## LaGa2P3 [Amm2]
r²SCAN+rVV10 results
volume: 23 Å^3/atom

## NbV4CrAu2 [P-4m2, No. 115]
r2SCAN results
volume: 15 Å^3/atom

## CuGe3 [Cmmm, No. 65]
r2SCAN results
volume: 20 Å^3/atom

## Sn2RuSe6 [C2/m, No. 12]
r²SCAN+rVV10 results
volume: 24 Å^3/atom

## alpha-SnO [P4/nmm]
r²SCAN+U+rVV10 results
volume: 17 Å^3/atom
experimental value: volume 17.48 Å³/atom (diffraction)

## Nb5Te8 [P2/m, No. 10]
r²SCAN+rVV10 results
volume: 26 Å^3/atom

## Nb3CrFe2C [Fd-3m, No. 227]
r2SCAN results
volume: 14 Å^3/atom

## Mg11Mn7Fe2GaRhSnGe7O40 [R3m, No. 160]
r²SCAN+U results
volume: 11 Å^3/atom

## TiRuS3 [R-3, No. 148]
r²SCAN+rVV10 results
volume: 17 Å^3/atom

## Cu2RhTiO6 [P-1, No. 2]
r2SCAN results
volume: 10 Å^3/atom

## Sn2O [C2]
r²SCAN+rVV10 results
volume: 23 Å^3/atom

## Ru3Ge [I-4]
r2SCAN results
volume: 14 Å^3/atom